First-principles data

* TlPtBiO₆ (space group #149), -0.8% (101̄0) biaxial strain: DFT-PBEsol average DOS within approximately ±0.2 eV of the Fermi level 0.181 states/eV per atom, ΔE vs. the undeformed cell 1.130 meV atom⁻¹, mean in-plane stress σ∥ (positive = tensile) -1.450 GPa
* Cd₂LuPt (space group #63): r²SCAN+SOC heat of formation -0.65 eV atom⁻¹
* beta-PbO (space group #57), 2 GPa: HSE06+D3 cell volume per atom 18.5 Å³/atom [lab value: PbO (Pbcm) at ambient pressure: volume 19.30 Å³/atom (diffraction)]
* NaAg₂AlCl₆ (space group #225): MS-B86bl calculated Eg 2.14 eV
* Sr3Bi2Se6 (space group R-3m), -1.2% uniaxial strain along [1-100]: HSE06+D3(BJ) calculated minimum direct energy gap 1.301 eV
* NbV₄Pd₅ (space group #123): PET-OMat-S (machine-learned potential) bulk modulus B 185 GPa
* CaY₂Au₂AgIn₃ (space group #8): BEEF-vdW (remark: doubtful: it includes the strain energy of another functional's geometry) heat of formation -0.58 eV atom⁻¹
* Mn₂Fe₃Ga₄ (space group #164), 12 GPa: vdW-DF-cx average DOS within approximately ±0.2 eV of the Fermi level 0.855 states/eV per atom, spin polarization near EF -44.82 %, highest spin moment of any atom 2.430 μB
* V₅Mn₆Si (space group #65): BEEF-vdW (remark: doubtful) average DOS within approximately ±0.4 eV of the Fermi level 0.661 states/eV per atom, spin polarization near EF -36.76 %, highest spin moment of any atom 1.043 μB
* cubic double perovskite Ba₂UZnO₆: PBEsol+SOC cell volume per atom 14.5 Å³/atom
* Sr₂CaB₆O₁₂ (space group #148): hybrid DFT (HSE06) calculated Eg 6.82 eV
* CoPt₂Ni₅ (space group #139): EAM (force field) minimum optical phonon frequency ω_min at the Γ point (imaginary modes negative) 95.14 cm^-1